Computed values

DFT (PBEsol) gives TiNb2Mo3 (Cmmm, no. 65) a mean atomic volume of 16 A^3/atom.

DFT (PBEsol) predicts that NiMoAs2 (P63/mmc, no. 194) has a mean atomic volume of 15 A^3/atom.

DFT (r2SCAN) predicts that Zn2VSe4 (I-4, no. 82) has a lattice parameter a of 5.575 Å, a c lattice constant of 10.93 Å, a ρ_calc of 4.864 g/cm³, an average nearest-neighbor distance ⟨dNN⟩ of 2.383 Å and an average distance from Se to its 3 nearest neighbors of 2.423 Å.

r²SCAN+D3(BJ) predicts that a two-dimensional (2D) nanosheet of LuOBr (lutetium oxide bromide) has an ionization energy of 7.4 eV.

PBEsol+D3(BJ) gives BaCdSb2 (P4/nmm, no. 129) a formation energy of -0.7 eV/atom.

hybrid DFT (HSE06) predicts that Mg2SeS (Pca21, no. 29) (2 + 2 superlattice) has a ρ_calc of 2.721 g/cm³, an average nearest-neighbor distance ⟨dNN⟩ of 2.482 Å, a lattice parameter a of 7.130 Å, a cell parameter along the b axis of 8.266 Å, a c lattice constant of 6.612 Å and an average distance from Se to its 4 nearest neighbors of 2.567 Å.

DFT (PBEsol) predicts that HfNi2Si2 (I4/mmm, no. 139) has a mean atomic volume of 13 A^3/atom.

PET-OMat-S+D3(BJ) (machine-learned potential) predicts that SrC2 (strontium acetylide) (C2/m, no. 12) has a formation energy of 0.0 eV/atom. As measured, SrC2 (I4/mmm) has a formation enthalpy of -75 kJ/mol, or -0.259 eV/atom (298 K).

DFT (r2SCAN) predicts that Hg3ZnSeSTe2 (P3m1, no. 156) (2 + 2 superlattice) has an optical reflectivity at a wavelength of 589 nm of 29.33 %, a RI at 589 nm of 3.237, a k at 589 nm of 0.609, a RI at 193 nm of 1.841 and a k at 193 nm of 1.980.

PET-MAD-S 1.6 (machine-learned potential) predicts that HfZr2Pt3 (Immm) has a Debye temperature from elastic constants of 255.7 K.

DFT (r2SCAN) predicts that CoIr2PdSi4 (Pm, no. 6) has a ρ_calc of 10.01 g/cm³, an average nearest-neighbor distance ⟨dNN⟩ of 2.346 Å, a lattice parameter a of 5.408 Å, a cell parameter along the b axis of 3.321 Å, a c lattice constant of 6.116 Å and a β angle of the conventional unit cell of 90.55 deg.

MVS predicts that IrGe (Pnma, no. 62) has a DOS within ~0.4 eV of EF of 0.461 states/eV per atom.

LAK gives Ti4Mn3Rh (P4/mmm, no. 123) an optical reflectivity at a wavelength of 589 nm of 52.46 %, a RI at 589 nm of 4.520, a k at 589 nm of 2.749, a RI at 193 nm of 0.822 and a k at 193 nm of 2.591.

PET-OMAD-S (machine-learned potential) predicts that HfZrGe2Se8 (I-4, no. 82) has a Voigt–Reuss–Hill shear modulus of 29.28 GPa, a Hill Young's modulus EH of 78.38 GPa, an elastic stiffness c11 of 133.0 GPa, an elastic stiffness c12 of 58.58 GPa, an elastic stiffness c13 of 54.75 GPa and an elastic stiffness c33 of 125.6 GPa.

HSE03 predicts that a two-dimensional (2D) nanosheet of MnSeTe (two layers, parallel, Se over Se) has a net magnetic moment μ of 1.0 μB per atom.

CAM-B3LYP predicts that Cd4SeTe3 (R3m, no. 160) has a median optical transition energy E_med of 7.774 eV.

LAK gives Pt3Au (Pm-3m, no. 221) a formation energy of 0.1 eV/atom.

DFT (PBEsol) predicts that Rb2CaMgSb2 (P-4m2, no. 115) has a mean atomic volume of 36 A^3/atom.

DFT (PBEsol) predicts that HfGeN2O (I4mm, no. 107) has a mean atomic volume of 15 A^3/atom.

TASK gives Al2SeS (Cmme) (2 + 2 superlattice) an electron effective mass m* of 0.42 m_e.

DFT (r2SCAN) predicts that SrCaPt4Sb4 (P4mm) (1 + 1 superlattice) has a mean atomic volume of 23 A^3/atom.

r²SCAN+SOC predicts that Ti2TaMoCu2 (P4mm, no. 99) (1 + 1 superlattice) has a mean atomic volume of 15 A^3/atom.

DFT (LDA) predicts that Cu3FeSe2S2 (Cmm2, no. 35) (1 + 1 superlattice) has a DOS within ~0.4 eV of EF of 0.499 states/eV per atom, a spin polarisation near the Fermi level of 41.23 %, a highest spin moment of any atom of 2.351 μ_B, a MAE per atom (> 0 for easy axis) of 0.103 meV atom⁻¹, a Ku of 0.909 MJ/m³ and an atomic orbital magnetic moment (most magnetic element) of 0.056 μ_B.

PBEsol+DMFT gives Ti2Co3Ir3 (R-3m) (1 + 1 superlattice) a largest long-lived d-shell local moment in the paramagnetic state of 0.400 μ_B, a maximum instantaneous local moment of a d shell of 1.584 μ_B and a mass enhancement m*/m of 1.446.

PET-OMat-S (machine-learned potential) predicts that MgZnO2 (P4/nmm, no. 129) (2 + 2 superlattice) has a mean atomic volume of 10 A^3/atom.

DFT (PBEsol) gives CuNiAlB2 (Cmmm) (2 + 2 superlattice) a DOS within ~0.4 eV of EF of 0.352 states/eV per atom.

PET-OMat-S (machine-learned potential) predicts that Na2SrSeS (P3m1) (1 + 1 superlattice) has a Debye temperature from elastic constants of 284.9 K.

hybrid DFT (HSE06) predicts that HfSb2 (P4/nmm) has a formation energy of -0.5 eV/atom.

hybrid DFT (HSE06) predicts that HfGeO4 (hafnium germanate) (I41/amd, no. 141) has a mean atomic volume of 11 A^3/atom. As measured, HfGeO4 (I41/a) has a volume of 10.34 Å³/atom (diffraction).

AK13 predicts that wolframite-type manganese(II) molybdate (P2/c, no. 13) has a highest spin moment of any atom of 4.504 μ_B.

MACE-MPA-0 (machine-learned potential) gives Rh2SnSiS2 (P-1, no. 2) (4 + 4 superlattice) a Voigt–Reuss–Hill shear modulus of 50.09 GPa, a Hill Young's modulus EH of 131.7 GPa, an isotropic Poisson ratio (VRH) of 0.315, an isotropic aggregate VP of 5.317 km s⁻¹, a polycrystalline shear wave velocity of 2.765 km s⁻¹ and a Debye temperature from elastic constants of 354.1 K.

hybrid DFT (HSE06) predicts that Ti2Ta2GeSi (P4mm, no. 99) (remark: doubtful: it includes the strain energy of another functional's geometry) has a formation energy of -0.6 eV/atom.